Calculated properties

Crystal, Symmetry, System, Theory, Remark, V/N [Å^3/atom], experiment
RbN2, I4/mmm, -, DFT-r2SCAN, -, 21, -
CuPt-type In₀.₅Ga₀.₅As, -, +2% biaxial strain in the (0001) plane, DFT-PBEsol, -, 26, -
nitratine (NaNO₃), #167, -2% biaxial strain in the (0001) plane, PBE+D3, -, 12, unstrained NaNO3 (R-3c): volume 12.69 Å³/atom (diffraction)
SnGe₁₃, #8, -3% biaxial strain in the (010) plane, GFN1-xTB (tight binding), -, 24, -
VNbC₂, #187, -, DFT-PBE, -, 10, -
Zn₂Ta₂O₇, #12, -, vdW-DF2, -, 14, -
In4AsN3, P-43m, -, GFN1-xTB (tight binding), -, 19, -
Mg₅Zn₂O₇, #166, +1.5% uniaxial strain along [11-20], DFT-PBEsol, -, 10, -
GaInO₃, #148, -, MACE-MPA-0+D3(BJ) (machine-learned potential), -, 11, GaInO3 (P63/mmc): volume 11.42 Å³/atom (diffraction)
PtAuNi₂Si₂, #156, -0.5% biaxial strain in the (0001) plane, DFT (LDA), -, 13, -
ZnTe, #186, at 2 GPa, bond-order (force field), -, 27, ZnTe (F-43m) at ambient pressure: volume 28.22 Å³/atom (diffraction)
CdAuSb, #129, -, PET-OMat-S (machine-learned potential), -, 27, -
W2MoSi6, C222, -1.5% uniaxial strain along [001], MACE-MPA-0 (machine-learned potential), -, 13, -
Ti₂NbVN₄, #47, -3% biaxial strain in the (001) plane, DFT-PBEsol, -, 9, -
BP, #187, -, DFT-PBE, -, 10, BP (F-43m): volume 11.68 Å³/atom (diffraction)
HfSnSi₂O₈, #119, -, DFT-PBEsol, -, 11, -
La2CrFeO6, Fm-3m, -, PET-OMat-S (machine-learned potential), not the ground state, 12, -
Cs2BiSbO4, C2, C2 order with 100% unlike pairs, MACE-MPA-0+D3(BJ) (machine-learned potential), -, 24, -
InGa₃Al₂P₆, #8, -, GFN1-xTB (tight binding), -, 23, -
Li₂CdZnF₆, #146, -1% biaxial strain in the (11-20) plane, vdW-DF2, -, 12, -
Pb₃Se₂Te, #71, -, GFN1-xTB (tight binding), -, 27, -
Fe₂MnPdNi₄, #47, -, PET-OMat-S (machine-learned potential), not the ground state, 12, -
ordered Mg₀.₅Zn₀.₅O, #156, P3m1 order with 38% unlike pairs, DFT (LDA), -, 12, -
SnGeSeTe, #160, +1% uniaxial strain along [0001], MACE-MPA-0 (machine-learned potential), -, 29, -